Simulation summary

orthorhombic Zn₃Se₂S [Cmc2₁] | PET-MAD-S 1.6 (machine-learned potential) | mean atomic volume: 22 Å³ per atom
BaFBr [P-6m2] | r²SCAN | mean atomic volume: 27 Å³ per atom; vs measured: BaFBr (P4/nmm): volume = 25.20 Å³/atom (diffraction)
hafnon (hafnium silicate), ε_[001] = +1%, uniaxial | SCAN+rVV10 | mean atomic volume: 11 Å³ per atom; vs measured: unstrained HfSiO4 (I41/amd): volume = 10.73 Å³/atom (diffraction)
tetragonal Rb₂ZnCl₄ (rubidium tetrachlorozincate) [I4/mmm] | N12-SX | calculated E_g^dir: 5.074 eV
TaN [P-62m], at 8 GPa | PBEsol | frequency of the lowest Γ-point optical mode (negative values denote imaginary frequencies): 151.0 cm-1
tetragonal In₂N [I4₁/amd] | r²SCAN | calculated energy gap: 0.0 eV
trigonal GaK₂O₂F [P3̄m1] | r²SCAN (remark: without LO-TO splitting) | highest-frequency Γ mode without LO–TO splitting: 543 cm-1
tetragonal In₄Ag₂Y [P4/mmm], same cell size and shape as ScAg₂In₄ | PBEsol | ab-plane electron-phonon resistivity at 300 K: 15.68 micro-ohm cm | ρ_ph(300 K) along c: 23.57 micro-ohm cm | electron-phonon coupling parameter: 0.413 | 300 K electron mean free path: 9.681 nm
cubic AlPtHfLi [F4̄3m] | PBEsol | C44: 113.3 GPa | VRH Poisson's ratio: 0.261 | polycrystalline P-wave velocity: 4.844 km s⁻¹ | transverse sound velocity v_t of the polycrystalline aggregate: 2.756 km s⁻¹ | Debye temperature (elastic): 366.5 K
rhombohedral RuFeRb₂O₆ [R3m] | HSE06 (remark: doubtful: the cell and its end members may not have kept one structure) | energy relative to the composition-weighted average of RbRuO₃ and RbFeO₃ in their R3̄m forms: -179.5 meV atom⁻¹
tetragonal Au₂YGe₂ [I4/mmm], at p = 9 GPa | TM | calculated energy gap: 0.0 eV
monoclinic Li₂TeI₃Br₃ [Cm] | HSE06+D3 | mean interatomic distance between iodine and its 3 nearest neighbouring atoms: 2.963 Å | mean interatomic distance between bromine and its 3 nearest neighbouring atoms: 2.740 Å
AlIn3N4 [P-43m] | r²SCAN | birefringence n_∥ − n_⊥ relative to the optic axis: 0.000
α-NaFeO2-type HfSrN₂ | PBEsol | mean atomic volume: 14 Å³ per atom
Pd4Ni [Fmmm] | AM05 | electronic density of states near the Fermi level (within about 0.4 eV): 1.572 states/eV per atom | spin polarization ratio near the Fermi energy: -30.98 % | maximum local spin moment: 0.894 Bohr magnetons
orthorhombic Pd₂Ta [Immm], ε_[001] = -0.75%, uniaxial | HISS (remark: doubtful: it relaxed to a cell whose proportions differ from the given one's by over 8%) | mean atomic volume: 15 Å³ per atom; vs measured: unstrained Pd2Ta (Immm): volume = 15.36 Å³/atom (diffraction)
Ta2NbSi [Ama2] | HSE03+SOC | electronic density of states near the Fermi level (within about 0.2 eV): 0.882 states/eV per atom
cubic IrCdRbH₆ [F4̄3m] | N12 | mean atomic volume: 12 Å³ per atom
monoclinic La₄Se₃SAt₄ [Cm] | HISS | calculated energy gap: 3.3 eV
tetragonal Cu₂MgCa₃ [P4/mmm], -0.5% (100) biaxial strain | HSE06 | frequency of the lowest Γ-point optical mode (negative values denote imaginary frequencies): 67.33 cm-1
tetragonal AlTa₄Ge [I422] | SCAN+rVV10 | electronic density of states near the Fermi level (within about 0.2 eV): 0.575 states/eV per atom
Na2TiWN4 [I-4] | HSE06 | calculated energy gap: 3.5 eV
tetragonal Ni₂TaMg [P4/mmm] | TPSS | calculated energy gap: 0.0 eV
rhombohedral KCsBrI [R3m], ε_[0001] = +1%, uniaxial | PBEsol | mean atomic volume: 45 Å³ per atom